Benchmark for La2I5 (P21/m)

Volume: calculated: r2SCAN+rVV10 40.01 Å³/atom; r2SCAN 41.55 Å³/atom; PBEsol 38.14 Å³/atom | expt.: 39.52 Å³/atom (293 K, diffraction)